Computed values

According to LDA, SrPtGa6 (space group P4/mmm) has an electronic DOS in a window of about ±0.4 eV centered on the Fermi energy of 0.295 states/eV per atom.

According to PBEsol, a neutral Cu vacancy (4-fold site) in Ca2LaCu4Si4 (space group Immm) (33-atom cell) has an electronic DOS in a window of about ±0.4 eV centered on the Fermi energy of 0.472 states/eV per atom.

At the LDA level, the S_Se defect (6-fold site) in YSc6Se8 (space group I4/mmm) (substitution level 1/16) shows an electronic DOS in a window of about ±0.4 eV centered on the Fermi energy of 0.466 states/eV per atom.

At the r2SCAN level, Mg3Tl2Ga3 (space group C2/m) shows an electronic DOS in a window of about ±0.4 eV centered on the Fermi energy of 0.344 states/eV per atom.

According to HSE06+D3(BJ), the neutral Te_i defect in Cu2Te (space group C2/m) (24-atom simulation cell) has an electronic DOS in a window of about ±0.4 eV centered on the Fermi energy of 0.198 states/eV per atom.

According to r2SCAN, the neutral V_N defect (next to 2 Ti and 4 W) in Ti2TaW3N6 (space group Pmm2) (24-atom simulation cell) has an electronic DOS in a window of about ±0.4 eV centered on the Fermi energy of 0.241 states/eV per atom.

According to HSE06, Ti3AlC (space group Cmcm) has an electronic DOS in a window of about ±0.4 eV centered on the Fermi energy of 0.468 states/eV per atom.

According to LDA, the neutral H_i defect in PtNi6Ge (space group P-6m2) (24-atom simulation cell) has an electronic DOS in a window of about ±0.4 eV centered on the Fermi energy of 1.471 states/eV per atom, a near-E_F spin polarization of -3.43 % and a highest spin moment of any atom of 0.074 μB.

At the LDA level, the Sn_As defect in Sc4GeAsTe2 (space group P2/m) (substitution level 1/4) shows an electronic DOS in a window of about ±0.4 eV centered on the Fermi energy of 0.336 states/eV per atom.

According to r2SCAN, Hf substituting for Ti (site 1 of 2) in Ti3V2CrC6 (space group C2/m) (1 in 6) has an electronic DOS in a window of about ±0.4 eV centered on the Fermi energy of 0.327 states/eV per atom, a near-E_F spin polarization of 9.46 %, a total spin magnetic moment of the cell of 4.156 μB and a highest spin moment of any atom of 2.010 μB.

At the MS-B86bl level, the Au_Pt defect in Ca3Pt6PdB2 (space group C2/m) (substitution level 1/18) shows an electronic DOS in a window of about ±0.4 eV centered on the Fermi energy of 0.242 states/eV per atom.

At the HSE06 level, ZrW13B14 (space group C2) shows an electronic DOS in a window of about ±0.4 eV centered on the Fermi energy of 0.303 states/eV per atom.

At the PBEsol level, the P_N defect (next to 4 Hf and 2 Zr) in Hf2Zr2NbN5 (space group I4mm) (substitution level 1/25) shows an electronic DOS in a window of about ±0.4 eV centered on the Fermi energy of 0.320 states/eV per atom.

According to PBEsol, the neutral V_Y defect in Mg3Y3PtCuAl (space group P3) (27-atom simulation cell) has an electronic DOS in a window of about ±0.4 eV centered on the Fermi energy of 0.726 states/eV per atom.

At the r2SCAN+SOC level, Nb2WMo4 (space group Fmm2) shows an electronic DOS in a window of about ±0.4 eV centered on the Fermi energy of 0.544 states/eV per atom.

At the r2SCAN+SOC level, the Ge_Al defect (site 1 of 3) in Ru2Ni3PtAl6 (space group P4/mmm) (with 4.17% germanium) shows an electronic DOS in a window of about ±0.4 eV centered on the Fermi energy of 0.367 states/eV per atom.

According to SOGGA, FeSn2 (space group Fmmm) has an electronic DOS in a window of about ±0.4 eV centered on the Fermi energy of 0.572 states/eV per atom and a highest spin moment of any atom of 1.882 μB. When FeSn2 (I4/mcm) is measured, the ordered moment is 1.7 μB (for Fe, 5 K, magnetic structure in MAGNDATA).

At the optB86b-vdW level, the Bi_Sb defect in Mg2RhNiSb2 (space group C2/c) (substitution level 1/8) shows an electronic DOS in a window of about ±0.4 eV centered on the Fermi energy of 0.572 states/eV per atom.

According to SOGGA, Sc6Pb2S (space group P-3m1) has an electronic DOS in a window of about ±0.4 eV centered on the Fermi energy of 1.118 states/eV per atom.

According to optB88-vdW, CaAu2Zn2Ga2 (space group R-3m) has an electronic DOS in a window of about ±0.4 eV centered on the Fermi energy of 0.364 states/eV per atom.

According to WC, L10 VIr (space group P4/mmm) has an electronic DOS in a window of about ±0.4 eV centered on the Fermi energy of 1.083 states/eV per atom.

According to BEEF-vdW, the neutral V_Ga defect in CaNi2Ga2 (space group I4/mmm) (25-atom simulation cell) has an electronic DOS in a window of about ±0.4 eV centered on the Fermi energy of 0.598 states/eV per atom.

At the LDA level, the P_C defect (next to 5 Al) in Al4Zr2C5 (space group R-3m) (with 5% phosphorus) shows an electronic DOS in a window of about ±0.4 eV centered on the Fermi energy of 0.135 states/eV per atom.

At the SG4 level, Sc4Sb3Se (space group Cmmm) shows an electronic DOS in a window of about ±0.4 eV centered on the Fermi energy of 0.359 states/eV per atom.